Calculated properties

| crystal | symmetry | system | measured | method | remark | result |
|---|---|---|---|---|---|---|
| rhombohedral SrInGaSnO<sub>6</sub> | R3 | same cell size and shape as SrAlInSnO<sub>6</sub> | - | evGW0@r²SCAN | - | theoretical smallest direct gap 4.071 eV |
| zinc(II) selenide (ZnSe) | - | -2% (110) biaxial strain | - | TM | - | energy relative to the unstrained cell 8.073 meV/atom; mean in-plane stress, positive in tension -2.488 GPa |
| tetragonal Na<sub>2</sub>Ca<sub>2</sub>SbBi | P4mm | - | - | DFT-PBEsol | without LO-TO splitting | highest zone-center phonon frequency 206 cm⁻¹ |
| tetragonal NbMoN | P4/nmm | - | - | BLYP | - | density of states within about 0.2 eV of the Fermi level 0.340 states/eV per atom |
| tetragonal Li<sub>2</sub>BrClF<sub>8</sub> | P-4 | - | - | DFT-r2SCAN | - | formation energy -1.57 eV per atom |
| BaAl2GaSi | I4mm | - | - | DFT-HSE06 | doubtful: the cell and its end members may not have kept one structure | energy of mixing from BaGa3Si and BaAl3Si in the I4mm structure -22.91 meV/atom |
| orthorhombic InBiO<sub>4</sub> | Cmmm | - | - | DFT-PBEsol | - | shear modulus (Hill average) 57.81 GPa; Young's modulus (Hill average) 153.4 GPa; Poisson's ratio (Hill average) 0.327; longitudinal speed of sound in a polycrystal 5.313 km/s; transverse speed of sound in a polycrystal 2.693 km/s; elastic Debye temperature 377.8 K |
| monoclinic Sn<sub>2</sub>Ge<sub>2</sub>S<sub>3</sub>Se | Cm | -1% (001) biaxial strain | - | DFT-PBEsol | - | lowest optical phonon at the zone centre (negative if imaginary) 46.89 cm⁻¹ |
| monoclinic ordered Si<sub>0.5</sub>Ge<sub>0.125</sub>Sn<sub>0.375</sub> | P2 | - | - | DFT-r2SCAN | - | lowest optical phonon at the zone centre (negative if imaginary) 59.85 cm⁻¹ |
| Li3Tl | Fm-3m | -0.5% biaxial strain in the (111) plane | unstrained Li3Tl (Fm-3m): volume = 18.55 Å³/atom (diffraction) | HISS | - | volume 18.4 Å³ per atom |
| Ta2WTi | Fm-3m | - | - | DFT-r2SCAN | doubtful | mean Fermi velocity 4.633 10⁵ m/s |
| Li2O | Fm-3m | -1.5% biaxial strain in the (110) plane | unstrained Li2O (antifluorite, Fm-3m): highest zone-centre phonon = 520 cm⁻¹ (powder, Raman spectroscopy) | DFT-PBEsol | without LO-TO splitting | highest zone-center phonon frequency 562 cm⁻¹ |
| rhombohedral Sn<sub>3</sub>Ge<sub>2</sub>SiN<sub>8</sub> | R3m | pressurized to 3 GPa | - | PET-OMat-S (machine-learned potential) | - | mean lattice thermal conductivity at 300 K 16.03 W/(m K); lattice thermal conductivity across the c axis at 300 K 12.75 W/(m K); lattice thermal conductivity along the c axis at 300 K 22.58 W/(m K); mean lattice thermal conductivity at 300 K with a single isotope of each element 16.89 W/(m K) |
| Ga2Al5As2Sb5 | R3m | - | - | DFT-HSE06 | - | formation energy -0.34 eV per atom |
| monoclinic Pb<sub>2</sub>Cd<sub>2</sub>S<sub>3</sub>Te | Cm | +1.6% axial strain in the [010] direction | - | DFT-PBEsol | doubtful: this method may have relaxed the cell to another structure than the given one; without LO-TO splitting | highest zone-center phonon frequency 228 cm⁻¹ |
| Ta3NbCo4Si4 | P-43m | - | - | DFT-r2SCAN | doubtful | hole mass (harmonic mean over directions) 0.634 m_e |
| tetragonal Ba<sub>2</sub>V<sub>2</sub>Se<sub>2</sub>OF<sub>2</sub> | I4/mmm | -0.75% axial strain in the [100] direction | - | r²SCAN+D3(BJ) | not the ground state | largest spin moment on one atom 2.347 μB; energy relative to the unstrained cell 0.442 meV/atom; uniaxial stress, positive in tension -0.987 GPa |
| Ca2SrO3 | P-3m1 | - | - | DFT (LDA) | - | elastic constant C13 73.37 GPa; elastic constant C33 217.0 GPa; elastic constant C44 84.15 GPa; Poisson's ratio (Hill average) 0.236; longitudinal speed of sound in a polycrystal 7.232 km/s; transverse speed of sound in a polycrystal 4.252 km/s |
| hexagonal Sc<sub>2</sub>N | P6<sub>3</sub>mc | +2.4% (11-20) biaxial strain | - | OFR2 | - | density of states within about 0.2 eV of the Fermi level 0.774 states/eV per atom; energy relative to the unstrained cell 12.03 meV/atom; mean in-plane stress, positive in tension 5.188 GPa |
| orthorhombic Ti<sub>5</sub>Mo<sub>3</sub> | Cmmm | - | - | DFT-r2SCAN | - | density 6.774 g/cm³; mean distance to the nearest neighbour 2.663 Å; lattice constant a 8.725 Å; lattice constant b 9.346 Å; lattice constant c 3.169 Å; mean distance from the Ti site to its 8 nearest neighbours 2.776 Å |
| trigonal Zr<sub>3</sub>MoIn<sub>2</sub>C<sub>2</sub> | P3m1 | - | - | DFT-r2SCAN | - | volume 17.3 Å³ per atom |
| K4Na4SOSe2 | I4mm, tetragonal | - | - | Hartree-Fock | doubtful: the cell and its end members may not have kept one structure | energy of mixing from K2Na2SSe and K2Na2OSe in the P4mm structure -9.350 meV/atom |
| orthorhombic vanadium monohydride (VH) | Cccm | - | - | r²SCAN+rVV10 | - | density of states within about 0.2 eV of the Fermi level 0.296 states/eV per atom; mean Fermi velocity 4.545 10⁵ m/s |
| rhombohedral YZnAsO | R-3m | - | - | DFT-PBEsol | without LO-TO splitting | highest zone-center phonon frequency 455 cm⁻¹ |